DFT-LDA run on Ni2SnSb (space group P-6m2) finished: ΔHf = -0.2 eV per atom
r²SCAN+SOC run on SrYCd4 (space group I-4m2, no. 119) finished: ΔHf = -0.2 eV per atom
r²SCAN run on CdCaTe2 (space group P4/mmm, no. 123) finished: ΔHf = -1.1 eV per atom
rSCAN run on CaNbNO2 (space group P4mm, no. 99) finished: ΔHf = -2.5 eV per atom
SOGGA run on PbGeSn2S3Se (space group Pm, no. 6) finished: ΔHf = -0.4 eV per atom
PET-OMAD-S (machine-learned potential) run on YHfZn4 (space group P4/mmm, no. 123) finished: ΔHf = -0.2 eV per atom
GGA-PBEsol run on Mg3AuZn2 (space group P4/mmm, no. 123) finished: ΔHf = -0.2 eV per atom
HSE run on Pb3ZnSTe3 (space group R3m, no. 160) finished: ΔHf = -0.4 eV per atom
BEEF-vdW run on BaNi2P4 (space group I4/mmm, no. 139) finished: ΔHf = -0.7 eV per atom
GGA-PBEsol run on ordered Mg0.5Cd0.5Sc (space group P4/mmm, no. 123) finished: ΔHf = -0.2 eV per atom
PET-OMat-S (machine-learned potential) run on ordered SrS0.25Se0.75 (space group P4/mmm, no. 123) finished: ΔHf = -2.1 eV per atom
PET-OMAD-S (machine-learned potential) run on Zr6C5 (space group C2/m, no. 12) finished: ΔHf = -0.9 eV per atom
HSE run on InGeBi (space group Cm) finished: ΔHf = 0.2 eV per atom
GGA-PBEsol run on ordered VS1.5Te0.5 (space group P3m1, no. 156) (remark: doubtful: it includes the strain energy of another functional's geometry) finished: ΔHf = -0.8 eV per atom
DFT-LDA run on Sc3FeO (space group Pm-3m, no. 221) finished: ΔHf = -1.3 eV per atom
r²SCAN run on LiYTeSe (space group R3m) finished: ΔHf = -1.7 eV per atom
GGA-PBEsol run on Ru4RhAl5 (space group P4/m, no. 83) finished: ΔHf = -0.7 eV per atom
PET-MAD-S 1.6 (machine-learned potential) run on CsYTe2 (space group P63/mmc, no. 194) finished: ΔHf = -1.7 eV per atom
BLYP run on K2SrGeCl6 (space group R3, no. 146) (remark: doubtful: it includes the strain energy of another functional's geometry) finished: ΔHf = -1.9 eV per atom
r²SCAN-L run on YAl2 (space group P6/mmm) finished: ΔHf = -0.5 eV per atom [experiment: YAl2 (Fd-3m): formation enthalpy -160 kJ/mol (give or take 0.026, at 298 K, by high-temperature Calvet calorimetry)]
GGA-PBEsol run on K2MoCl4Br2 (space group I4/mmm, no. 139) finished: ΔHf = -1.4 eV per atom
LAK run on Ca2NiP (space group Amm2, no. 38) (remark: doubtful: it includes the strain energy of another functional's geometry) finished: ΔHf = -0.7 eV per atom
r²SCAN-L run on Ru2Ga3 (space group I4/mmm, no. 139) finished: ΔHf = -0.3 eV per atom
SCAN run on NaBeAs (space group P4/nmm, no. 129) finished: ΔHf = -0.5 eV per atom